{"formula": "Lu4S2TeSeH4", "sg": "C2/m", "xc": "HSE06", "calculated smallest direct gap [eV]": 2.754}
{"formula": "TiTaZrAl5", "sg": "P4/mmm", "xc": "r²SCAN", "electron-phonon resistivity at 300 K [uOhm cm]": 18.1}
{"formula": "KRbLaYTe4", "sg": "P2/m", "xc": "EV93", "ε_∞ (isotropic average)": 5.778, "n_avg (long-wavelength limit, mean over directions)": 2.404}
{"formula": "Ge7S5Se2", "sg": "R-3m", "xc": "PET-OMAD-S (machine-learned potential)", "Hill shear modulus [GPa]": 36.29, "aggregate Young's modulus Y (VRH) [GPa]": 92.62, "stiffness matrix element C11 [GPa]": 116.6, "stiffness matrix element C12 [GPa]": 36.87, "stiffness matrix element C13 [GPa]": 54.84, "stiffness matrix element C33 [GPa]": 94.85}
{"formula": "Al2SbBi", "sg": "I-42d", "xc": "PBEsol", "stiffness matrix element C33 [GPa]": 71.74, "stiffness matrix element C44 [GPa]": 33.33, "polycrystalline Poisson's ratio ν (Hill average)": 0.273, "longitudinal sound speed in the polycrystalline material [km s⁻¹]": 3.981, "transverse wave speed c_T in a polycrystalline solid [km s⁻¹]": 2.223, "Debye temperature (elastic) [K]": 235.6}
{"formula": "FeGeN2", "sg": "P63/mmc", "xc": "r²SCAN", "V/N [Å^3/atom]": 10.2}
{"formula": "Y3InN", "sg": "Pm-3m", "case": "biaxial ε_∥ = +0.75%, (001) plane", "xc": "PET-OMat-S (machine-learned potential)", "remark": "without LO-TO splitting", "highest-frequency Γ mode without LO–TO splitting [cm-1]": 407}
{"formula": "SrCoO6Br", "sg": "P312", "case": "under uniaxial strain of -0.5% in the [0001] direction", "xc": "r²SCAN", "energy relative to the unstrained structure [meV/atom]": 0.131, "axial stress under uniaxial loading (tensile positive) [GPa]": -0.685}
{"formula": "Ti3P", "sg": "Pm-3n", "xc": "r²SCAN", "V/N [Å^3/atom]": 14.7}
{"formula": "BaIr2Ru", "sg": "R3m", "xc": "HSE06", "V/N [Å^3/atom]": 23.9}
{"formula": "CaZrN2", "sg": "R-3m", "xc": "AM05", "V/N [Å^3/atom]": 13.0}
{"formula": "K2CaZnF6", "sg": "Fm-3m", "xc": "PET-MAD-S 1.6 (machine-learned potential)", "lowest zone-centre optic mode frequency (negative when imaginary) [cm-1]": -62.08}
{"formula": "In2AlP3", "sg": "P-3m1", "case": "-2% biaxial strain in the (0001) plane", "xc": "r²SCAN", "V/N [Å^3/atom]": 18.7}
{"formula": "rhombohedral boron nitride", "case": "under uniaxial strain of -1% in the [11-20] direction", "xc": "DD-RSH-CAM", "calculated bandgap [eV]": 6.42, "expt.": "unstrained BN (3-layer polytype, R3m): optical gap 5.95 eV (8 K, micro-photoluminescence)"}
{"formula": "chalcostibite copper antimony disulfide", "case": "at 8 GPa", "xc": "sX-LDA", "calculated bandgap [eV]": 1.45, "expt.": "CuSbS2 (Pnma) at ambient pressure: band gap 1.5 eV (approximate)"}
{"formula": "Ga2Al4PNAs4", "sg": "Cm", "case": "+4.5% shear strain between [001] and [010]", "xc": "MGGAC", "calculated bandgap [eV]": 1.30}
{"formula": "Zn2GaAl2", "sg": "I4/mmm", "xc": "r2SCAN+SOC", "E_form [eV atom⁻¹]": 0.17}
{"formula": "Ta2S5", "sg": "C2/c", "xc": "r²SCAN", "average S-site bond length (first coordination sphere) [angstrom]": 2.484}
{"formula": "RbAg2RhF6", "sg": "R-3", "xc": "WC", "remark": "doubtful", "hole effective mass (harmonic mean over directions) [m₀]": 9.033}
{"formula": "Mg2Sc2Ag3", "sg": "R-3m", "xc": "OFR2", "remark": "doubtful: it includes the strain energy of another functional's geometry", "E_form [eV atom⁻¹]": -0.16}
{"formula": "yavapaiite-type SrGeP2O8", "sg": "C2/m", "case": "under uniaxial strain of -1% in the [010] direction", "xc": "r²SCAN", "static dielectric constant": 10.4}
{"formula": "Ir3Zn", "sg": "P4/mmm", "xc": "MACE-MPA-0 (machine-learned potential)", "lowest zone-centre optic mode frequency (negative when imaginary) [cm-1]": 88.57}
{"formula": "FeCoNi2", "sg": "P4/mmm", "case": "biaxial ε_∥ = -1%, (001) plane", "xc": "r2SCAN+SOC", "N(E) within ~0.2 eV of E_F [states/eV per atom]": 0.545, "highest spin magnetic moment among all atomic sites [μB]": 2.991, "maximum absolute local orbital moment [μB]": 0.067}
{"formula": "HfRhPtGa", "sg": "I-4m2", "xc": "vdW-DF3-opt1", "E_form [eV atom⁻¹]": -0.93}
{"formula": "Cu4ZnAl", "sg": "C2/m", "xc": "LDA", "remark": "doubtful: it includes the strain energy of another functional's geometry", "E_form [eV atom⁻¹]": -0.14}
{"formula": "ordered Al2Te0.5S2.5", "sg": "P1", "xc": "r2SCAN+D3(BJ)", "ε_∞ (isotropic average)": 5.069, "n_avg (long-wavelength limit, mean over directions)": 2.251}
{"formula": "SrHf2Pt2", "sg": "I4/mmm", "xc": "LDA", "E_form [eV atom⁻¹]": -0.85}
{"formula": "nickel diantimonide (NiSb2)", "sg": "Pnnm", "xc": "r²SCAN", "bulk modulus B [GPa]": 96}
{"formula": "Al4NPBi2", "sg": "Pm", "xc": "MACE-MPA-0 (machine-learned potential)", "remark": "doubtful: it relaxed to a cell whose proportions differ from the given one's by over 8%", "V/N [Å^3/atom]": 22.5}
{"formula": "HfPdZn2", "sg": "P4/mmm", "xc": "rev-vdW-DF2", "remark": "without LO-TO splitting", "highest-frequency Γ mode without LO–TO splitting [cm-1]": 190}
{"formula": "HfTiZr2N", "sg": "Pmmm", "xc": "PET-MAD-S 1.6 (machine-learned potential)", "V/N [Å^3/atom]": 17.4}
{"formula": "CaGeO2S", "sg": "P4mm", "xc": "r²SCAN", "calculated smallest direct gap [eV]": 0.494}